{"compound": "AlN", "method": "DFT-PBEsol", "static dielectric constant": 8.7, "observed": "static permittivity = 8.9 (at 1 GHz)"}
{"compound": "Ca3Ga3TaSi2O14", "space_group": "P321", "method": "MS2", "lattice constant a [Å]": 8.099, "lattice constant c [Å]": 4.987, "observed": "a = 8.098, c = 4.977 Å (single crystal, 100 K, single-crystal X-ray diffraction)"}
{"compound": "L21 Ni2TiIn", "method": "r²SCANh", "spin moment of Ni [μB]": 0.00, "spin moment of Ti [μB]": 0.00}
{"compound": "hcp Y", "space_group": "P63/mmc", "method": "PBE0", "net magnetic moment [μB/atom]": 0.69}
{"compound": "Sr-åkermanite (Sr2MgSi2O7)", "space_group": "P-421m", "system": "on the r2SCAN structure", "method": "QSGW with the vertex", "computed band gap [eV]": 8.97, "observed": "optical gap = 7.29 eV (powder, 10 K, host exciton peak in synchrotron VUV excitation spectrum)"}
{"compound": "ErPdBi", "space_group": "F-43m", "method": "PBE0", "volume [Å³/atom]": 24.2}
{"compound": "lawsonite (CaAl2Si2O7(OH)2·H2O)", "space_group": "Cmcm", "method": "PBE0", "formation energy [eV/atom]": -2.47, "observed": "formation enthalpy = -4879.1 kJ/mol for CaAl2Si2O7(OH)2(H2O) (lawsonite, 298.15 K)"}
{"compound": "Fe3Al2Si4", "space_group": "Cmcm", "method": "optB88-vdW", "volume [Å³/atom]": 12.6, "observed": "volume = 12.81 Å³/atom (293 K, diffraction)"}
{"compound": "scheelite-type KIO4", "method": "RPBE", "remark": "of the electrons alone, at long wavelengths", "refractive index": 1.54, "birefringence": 0.0182, "observed": "refractive index = 1.6205 (tetragonal, at 589 nm)"}
{"compound": "PbF2", "space_group": "Fm-3m", "method": "optB88-vdW", "formation energy [eV/atom]": -2.53, "observed": "formation enthalpy = -161.6 kcal/mol (β, 298 K)"}
{"compound": "rock-salt KF", "method": "revPBE+D3", "highest phonon at Γ with LO-TO splitting [cm⁻¹]": 308, "LO phonon at Γ [cm⁻¹]": 308, "observed": "zone-centre LO phonon = 326 cm⁻¹ (cubic)"}
{"compound": "K2CuIn3Se6", "space_group": "C2/c", "method": "BEEF-vdW", "lattice constant a [Å]": 11.760, "lattice constant b [Å]": 11.767, "lattice constant c [Å]": 21.872, "cell angle β [degrees]": 97.84}
{"compound": "α-CsCl", "space_group": "Pm-3m", "method": "revPBE+D3", "volume [Å³/atom]": 37.0, "observed": "volume = 34.84 Å³/atom (diffraction)"}
{"compound": "CdSiP2", "space_group": "I-42d", "method": "OFR2", "bulk modulus [GPa]": 82, "observed": "bulk modulus = 97 GPa (chalcopyrite)"}
{"compound": "rock-salt TiN", "space_group": "Fm-3m", "method": "OFR2", "bulk modulus [GPa]": 300, "observed": "bulk modulus = 292 GPa"}
{"compound": "YAB (YAl3(BO3)4)", "method": "vdW-DF3-opt2", "elastic constant C33 [GPa]": 260, "elastic constant C44 [GPa]": 69.6, "elastic constant C66 [GPa]": 92.7, "observed": "C33 = 270.9 GPa (295 K, ultrasonic pulse-echo), C44 = 74.9 GPa (295 K, ultrasonic pulse-echo)"}